Simulation summary

Calculations on high-temperature monoclinic BiPO<sub>4</sub> with r²SCAN+rVV10 yield a bulk modulus B of 73 GPa. When BiPO4 (P21/c) is measured, the bulk modulus is 117 GPa (high-pressure powder X-ray diffraction).

With DFT-r2SCAN, we obtain for Co<sub>4</sub>Zn (space group No. 87) a bulk modulus B of 187 GPa.

Calculations on Fe<sub>5</sub>GeB<sub>2</sub> (space group No. 140) with DFT-r2SCAN yield a bulk modulus B of 196 GPa.

With DFT-r2SCAN, we obtain for HfTi<sub>2</sub>Sb (space group No. 63) a bulk modulus B of 121 GPa.